Li2PdO2 (Immm) by HSE06 → formation enthalpy -1.45 eV/atom
Cs2NiPdF8 (P4/mmm) by r2SCAN+U → formation enthalpy -2.26 eV/atom
tetragonal scheelite LuNbO4 by PBE → formation enthalpy -3.11 eV/atom
FeV2Se4 (C2/m) by r2SCAN → formation enthalpy -0.80 eV/atom
LaScAs (I4/mmm) by r2SCAN+rVV10 → formation enthalpy -1.19 eV/atom
Na2Pd(SeO4)2 (P-1) by PBE → formation enthalpy -0.98 eV/atom
Li3AlS3 (P2_1) by r2SCAN+rVV10 → formation enthalpy -1.43 eV/atom
Tl2PS3 (P-1), ISPIN = 1 by r2SCAN+rVV10 → formation enthalpy -0.49 eV/atom
CuZn(OH)3Cl (P2_1/m) by r2SCAN+rVV10 → formation enthalpy -1.16 eV/atom
KTcBr5 (C2/m) by r2SCAN+rVV10 → formation enthalpy -0.91 eV/atom
CuBr (P6_3/mmc) by HSE06+D3 → formation enthalpy -0.32 eV/atom; vs experiment: CuBr (zincblende, F-43m): formation enthalpy = -105 kJ/mol (298 K)
CaOsSb (Pnma) by r2SCAN → formation enthalpy -0.29 eV/atom
KNa2Cd3P3 (P6_3/mcm) by r2SCAN → formation enthalpy -0.41 eV/atom
SrAlRuO5 (C2/c) by r2SCAN → formation enthalpy -2.37 eV/atom
LaCrO3 (Pnma) by r2SCAN → formation enthalpy -3.19 eV/atom; vs experiment: formation enthalpy = -1536 kJ/mol (298.15 K, from solid-state cell emf measured at 875-1175 K)
PbS2O7 (P-1) by r2SCAN+rVV10 → formation enthalpy -1.45 eV/atom
KPdCrF6 (F-43m) by HSE06 → formation enthalpy -2.49 eV/atom
CsMn2AsS (Cmcm) by PBE → formation enthalpy -0.62 eV/atom
CsAlF4 (C2/c) by r2SCAN → formation enthalpy -3.61 eV/atom
CuC4N3 (R-3c) by r2SCAN → formation enthalpy 0.57 eV/atom
CsBaScTe3 (Cmcm) by PBE → formation enthalpy -1.37 eV/atom
TlCaAgTe2 (I-4m2) by r2SCAN+rVV10 → formation enthalpy -0.74 eV/atom
CrNi2H2 (C2/m) by r2SCAN → formation enthalpy 0.05 eV/atom
RbLiMn2As2 (P4/nmm) by r2SCAN+rVV10 → formation enthalpy -0.67 eV/atom
Y2Cr2O7 (I4_1/a) by r2SCAN+U → formation enthalpy -2.95 eV/atom
Pt3CuB (R-3c) by r2SCAN → formation enthalpy -0.14 eV/atom
CaFe4Al8 (I4/mmm) by r2SCAN → formation enthalpy -0.30 eV/atom
Gd2O2(SeO4) (I-42m) by r2SCAN → formation enthalpy -2.44 eV/atom
CaFeN2 (I-42d) by PBE → formation enthalpy -0.42 eV/atom
Mg2InO2(BO3) (Cmc2_1) by r2SCAN → formation enthalpy -2.54 eV/atom
PdTa2S6 (C2/m) by r2SCAN → formation enthalpy -0.98 eV/atom
Fe6Co9Cu (P4/mmm) by r2SCAN → formation enthalpy -0.13 eV/atom